Q: What does r2SCAN give for CoAl$_{2}$O$_{4}$ spinel (remark: not the ground state)?
A: The density is 4.432 g cm⁻³, the mean distance to the closest neighbouring atom is 1.920 Å, the lattice constant a is 8.094 Å and the mean bond length between the Al site and its 6 nearest neighbours is 1.914 Å.
When it is measured, the density is 4.5 g/cm³ (spinel, X-ray density) and a = 8.06 Å (spinel).

Q: What does r2SCAN give for wolframite-type MgWO4 [P2/c]?
A: The electron effective mass m* is 2.33 mₑ.

Q: What does PBE+D3(BJ) give for HfTe$_{2}$ [P$\bar{3}$m1]?
A: The minimum optical phonon frequency ω$_{min}$ at the Γ point (imaginary modes negative) is 102.7 cm^-1.

Task: estimate the PBE+D4 result for InAs [Immm].
Answer: bulk modulus 69 GPa
Measurements on InAs (zincblende, F-43m) find a bulk modulus of 60 GPa.

Q: What does PBEsol give for monoclinic WO$_{3}$ [P2$_{1}$/c] (under biaxial strain of -2.4% in the (100) plane)?
A: The strain component in the direction normal to (100) is 1.083 %.

Task: estimate the PBE+U result for Rh$_{3}$FeO$_{6}$ [Cmmm].
Answer: lattice constant a 7.204 Å, b lattice parameter 10.11 Å and c lattice constant 3.091 Å

Q: What does PBEsol give for Ta4CN [P312]?
A: The lattice constant a is 5.315 Å, the c lattice constant is 9.825 Å, the density is 15.54 g cm⁻³, the mean distance to the closest neighbouring atom is 2.155 Å, the smallest first-neighbour distance of tantalum is 2.153 Å and the first-shell Ta bond distance (max.) is 2.163 Å.

Q: What does r2SCAN+rVV10 give for Rb$_{2}$TeCl$_{3}$Br$_{3}$ [R3m] (remark: doubtful: it includes the strain energy of another functional's geometry)?
A: The formation energy is -1.46 eV per atom.

Task: estimate the PBE+D3(BJ) result for CdI2-type PtSe$_{2}$ (under biaxial strain of -1.2% in the (0001) plane).
Answer: lattice constant a 3.726 Å, c lattice constant 4.887 Å, density 9.975 g cm⁻³, mean distance to the closest neighbouring atom 2.518 Å, smallest first-neighbour distance of platinum 2.518 Å and first-shell Pt bond distance (max.) 2.518 Å
Experiment gives unstrained PtSe2 (CdI2 type, P-3m1) a = 3.73, c = 5.07 Å (X-ray diffraction). Experiment gives unstrained PtSe2 (P-3m1) a density of 9.53 g/cm³.

Q: What does Stillinger-Weber (force field) give for zincblende HgSe (under biaxial strain of +2.4% in the (111) plane)?
A: The average volume per atom is 28.9 Å³ per atom.
In experiments on unstrained HgSe (F-43m), the volume is 27.98 Å³/atom (diffraction).

Task: estimate the PBE result for NbCrP [Pnma].
Answer: magnetization M 0.48 μ_B/atom

Task: estimate the GW (G0W0@PBE) result for cubic perovskite LaAlO$_{3}$ (under uniaxial strain of +1.6% in the [111] direction, other dimensions fixed).
Answer: calculated minimum direct band gap 4.886 eV
Measurements on unstrained LaAlO3 (R-3c) find a band gap of 5.6 eV (single crystal, optical measurement).